DFT results

Crystal	Symmetry	Case	Method	Remark	Result	observed
trigonal GdSiBr	P$\bar{3}$m1, #164	-	r2SCAN+rVV10	-	cell volume per atom 24.9 Å³ per atom	-
realgar (arsenic monosulfide)	P2$_1$/c, #14	Ga$_{\mathrm{As}}$ center	the study of a defect (r2SCAN+rVV10, against HSE06's band edges)	-	defect formation energy at mid-gap under the most favorable growth conditions 1.37 eV	-
cubic PaHfTc$_2$	Fm$\bar{3}$m, #225	-	r2SCAN+rVV10	-	ΔH$_f$ -0.38 eV/atom	-
Er2OsAl3	P63/mmc	-	r2SCAN meta-GGA	4f moments left out	net spin moment 0.00 μ_B/atom	-
triclinic PdSi$_{29}$N$_{40}$	P1, #1	-	r2SCAN meta-GGA	the magnetic order is undecided	largest site-resolved magnetic moment 0.63 μB; magnetic polarization J 0.03 T; energy change from FM to the most stable non-FM ordering 0.0 meV per magnetic atom	-
tetragonal Sr$_8$Bi$_5$As	I$\bar{4}$, #82	-	DFT (PBEsol)	-	ΔH$_f$ -0.95 eV/atom	-
cubic KSrNb$_2$O$_6$	Fm$\bar{3}$m, #225	-	r2SCAN meta-GGA	-	cell volume per atom 12.9 Å³ per atom	-
SnGeTe3	P21/c	-	r2SCAN meta-GGA	-	D$_{calc}$ 5.43 g/cc; energy above the lowest-energy combination of other phases 37 meV atom⁻¹; E$_{coh}$ 2.91 eV/atom	-
trigonal AgZnAl	P3m1, #156	-	r2SCAN meta-GGA	-	bulk modulus K 97 GPa	-
monoclinic sodium manganese carbonophosphate (Na$_3$Mn(CO$_3$)(PO$_4$))	P2$_1$/m, #11	-	r2SCAN+U+rVV10	-	cell volume per atom 11.7 Å³ per atom	volume 12.04 Å³/atom (diffraction)
orthorhombic AgHg$_2$GaS$_4$	Pmn2$_1$, #31	(110) facet	r2SCAN+rVV10	-	surface energy σ 0.34 J/m^2	-
BaMg26Se27	Fm-3m	-	r2SCANh	-	net spin moment 0.00 μ_B/atom	-
monoclinic Cd$_{31}$TiO$_{16}$Te$_{16}$	C2, #5	-	r2SCAN meta-GGA	the magnetic order is undecided	net spin moment 0.02 μ_B/atom	-
Aurivillius-phase Bi$_2$W$_2$O$_9$	Pbcn, #60	(310) facet	r2SCAN meta-GGA	-	surface energy σ 0.62 J/m^2	-
Sr2FeWO6	P21/c	-	r2SCAN meta-GGA	-	net spin moment 0.40 μ_B/atom	-
monoclinic Cu$_2$TiTe$_3$	C2/m, #12	-	HSE06 hybrid DFT	-	calculated minimum direct band gap 0.54 eV; calculated SOC-corrected band gap 0.31 eV	-
orthorhombic Hg$_2$BeTe$_3$	Imm2, #44	-	r2SCAN+rVV10	-	bulk modulus K 48 GPa	-
orthorhombic TlAgS	Pnma, #62	-	HSE06 hybrid DFT	-	cell volume per atom 25.2 Å³ per atom	-
rhombohedral Sr$_2$Hf$_7$O$_{16}$	R$\bar{3}$, #148	-	r2SCAN meta-GGA	-	D$_{calc}$ 8.92 g/cc; energy above the lowest-energy combination of other phases 4 meV atom⁻¹; E$_{coh}$ 7.48 eV/atom	-
rhombohedral YAg$_3$Cl$_6$	R$\bar{3}$, #148	-	HSE06 hybrid DFT	-	calculated minimum direct band gap 4.52 eV	-
orthorhombic La$_2$Au	Pnma, #62	(010) facet	r2SCAN meta-GGA	-	vacuum work function 2.86 eV	-
orthorhombic BaAg$_3$Al$_2$	Cmcm, #63	-	r2SCAN meta-GGA	-	net spin moment 0.00 μ_B/atom	-
orthorhombic potassium metatitanate (K$_2$TiO$_3$)	Pnma, #62	neutral V$_{\mathrm{O}}$ center	r2SCAN+rVV10	-	total magnetic moment change ΔM upon vacancy formation 0.00 μB	-
Ga7AlN8	P3m1	neutral Al vacancy	r2SCAN+rVV10	-	total magnetic moment change ΔM upon vacancy formation 3 μB	-